Zr2CSn MAX phase (space group P6_3/mmc, hexagonal) was studied in PBE, where its volume equals 18.2 Å³ per atom. the vanadium nitride VN (space group P6_3/mmc, hexagonal) was studied in LDA, where its volume equals 8.2 Å³ per atom. In the lab, VN (Fm-3m) shows a volume of 8.79 Å³/atom (diffraction). Cd3ZnS2Se2 (space group P3m1, trigonal) was studied in Stillinger-Weber (force field), where its volume equals 25.0 Å³ per atom. the rubidium copper oxide RbCuO (space group I4/mmm, tetragonal) was studied in r2SCAN, where its volume equals 21.9 Å³ per atom. In the lab, it shows a volume of 22.04 Å³/atom (diffraction). Mg3Zn2S3Se2 (space group Cm, monoclinic) was studied in PBEsol, where its volume equals 22.5 Å³ per atom. the nickel boride Ni2B (space group I4/mcm, tetragonal) (-1% (110) biaxial strain) was studied in PET-OMat-S (machine-learned potential), where its volume equals 8.6 Å³ per atom. As measured, unstrained Ni2B (I4/mcm) has a volume of 8.82 Å³/atom (diffraction). VSn2S3Se3 (space group P3m1) (-2.4% uniaxial strain along [1-100]) was studied in PBE+D3(BJ), where its volume equals 21.8 Å³ per atom. Within PBEsol, the strontium manganese oxide SrMnO3 (space group C222_1, orthorhombic) (+3% (001) biaxial strain) (remark: not the ground state) is found to have a volume of 12.1 Å³ per atom. In the lab, unstrained SrMnO3 (P63/mmc) shows a volume of 11.64 Å³/atom (diffraction).